Simulation summary

## ZrBi2SnO6 in R3, rhombohedral
PBEsol results
enthalpy of formation: -1.85 eV/atom

## NaCaCoH6 in F-43m
PBEsol results
remark: without LO-TO splitting
highest optical phonon frequency at Γ: 1876 cm-1

## Pd5Co4 in I4/mmm, tetragonal
SevenNet-0 (machine-learned potential) results
Voigt–Reuss–Hill shear modulus: 54.54 GPa
E_VRH: 146.5 GPa
elastic stiffness c11: 235.8 GPa
elastic stiffness c12: 86.97 GPa
elastic stiffness c13: 138.5 GPa
elastic stiffness c33: 198.2 GPa

## GaAlRh2Fe2Ti2 in P-4m2, tetragonal
HSEsol results
calculated E_gap: 1.04 eV

## NbLiN2 in R-3m, rhombohedral
PBEsol results
calculated min. direct gap: 1.327 eV

## Sb2InSn in P4/mmm, tetragonal, -3% biaxial strain in the (001) plane
r2SCAN results
remark: doubtful
ΔE vs. the undeformed cell: 26.78 meV per atom

## BiNiAu5 in P4/mmm, tetragonal
LAK results
remark: doubtful: it includes the strain energy of another functional's geometry
enthalpy of formation: 0.20 eV/atom

## MnCrV4 in P4/mmm, tetragonal, +2.4% biaxial strain in the (100) plane
LDA results
mean atomic volume: 12.2 Å³/atom

## B2SbAs in Cm, +2% uniaxial strain along [100]
HSE06 results
effective mass of electrons: 0.29 m_e

## ZrGe2Si3N8 in Cc, monoclinic
PBEsol results
remark: without LO-TO splitting
highest optical phonon frequency at Γ: 1002 cm-1

## Co2Ru3Mo in P-6m2, hexagonal
MACE-MPA-0 (machine-learned potential) results
B_0: 268 GPa

## CoIr2Mo in Amm2, orthorhombic
MACE-MPA-0 (machine-learned potential) results
enthalpy of formation: -0.22 eV/atom

## W5Ti4Al in P4/mmm, tetragonal
HSE06 results
electronic density of states near the Fermi level (within about 0.2 eV): 0.798 states/eV per atom
elastic stiffness c12: 136.2 GPa
elastic stiffness c44: 42.42 GPa

## BiSb3S2Se2Te2 in Pm, monoclinic, -1.2% uniaxial strain along [100]
r2SCAN+D3(BJ) results
calculated E_gap: 0.44 eV

## ZrPd3 in Pm-3m
LDA results
electronic density of states near the Fermi level (within about 0.2 eV): 0.345 states/eV per atom
average Fermi velocity: 2.810 10⁵ m/s

## NiFe2B3 in R32, rhombohedral, on the lattice of Fe2RuB3
PBEsol+SOC results
electronic density of states near the Fermi level (within about 0.2 eV): 0.650 states/eV per atom
maximum atom-resolved spin moment: 0.729 μ_B
magnitude of the largest atomic orbital magnetic moment: 0.009 μ_B

## B2 TiRu in Pm-3m
SCAN+rVV10 results
reflectivity at 589 nm: 59.05 %
n(589 nm): 5.866
optical constant k at λ = 589 nm: 3.187
n(193 nm): 0.890
optical constant k at λ = 193 nm: 2.932

## CoCrCaC2 in I-4m2, tetragonal
PET-OMat-S (machine-learned potential) results
mean atomic volume: 12.5 Å³/atom

## HgCdMg2Te4 in I-4, tetragonal, +3% biaxial strain in the (001) plane, other dimensions held
PET-OMat-S (machine-learned potential) results
ΔE vs. the undeformed cell: 13.58 meV per atom
avg. in-plane stress (+ = tension): 1.903 GPa

## monoclinic NbAlO4 in C2/m, monoclinic
WC results
calculated min. direct gap: 3.828 eV

## CuNi2Ca2 in Immm, orthorhombic
LDA results
mean atomic volume: 17.1 Å³/atom

## SnTaO3 in C2, +1.6% biaxial strain in the (100) plane, other dimensions held
HSE06 results
calculated E_gap: 0.00 eV

## Ni4Pt3 in Imm2
PBEsol results
volumetric mass density: 15.48 g cm⁻³
avg. NN distance r_NN: 2.502 Å
a-axis length: 2.656 Å
lattice constant b: 3.569 Å
c-axis length: 18.57 Å
mean bond length between the Ni site and its 12 nearest neighbours: 2.585 Å

## CuMn4V5 in P4/mmm, tetragonal, at 6 GPa
r2SCAN results
mean atomic volume: 11.6 Å³/atom

## ZrW3S6Te2 in Imm2, orthorhombic
HSE06+D3(BJ) results
electronic density of states near the Fermi level (within about 0.4 eV): 0.233 states/eV per atom

## CuPtFe in Imm2, orthorhombic, spins parallel
MS-PBEl results
electronic density of states near the Fermi level (within about 0.4 eV): 0.518 states/eV per atom
spin polarisation of the electronic states near the Fermi level: -40.26 %
maximum atom-resolved spin moment: 3.110 μ_B

## WNb5C3N3 in P3m1, trigonal, -2.25% biaxial strain in the (10-10) plane, other dimensions held
r2SCAN results
calculated E_gap: 0.00 eV

## Rh in Fm-3m, +2% biaxial strain in the (110) plane
PBEsol results
mean atomic volume: 13.9 Å³/atom
experiment: unstrained Rh (Fm-3m): volume 13.75 Å³/atom (diffraction)

## CdZnFr2As2 in P-6m2, hexagonal, +0.5% biaxial strain in the (0001) plane
PBEsol results
ΔE vs. the undeformed cell: 0.438 meV per atom
avg. in-plane stress (+ = tension): 0.446 GPa

## TiSe3 in Cmcm, orthorhombic
LDA results
electronic density of states near the Fermi level (within about 0.2 eV): 0.182 states/eV per atom

## ReRb2CsO4 in I-4, tetragonal
PBEsol results
calculated min. direct gap: 2.013 eV

## SmKS2 in R-3m, rhombohedral
MS-PBEl results
magnetization M: 1.25 μB/atom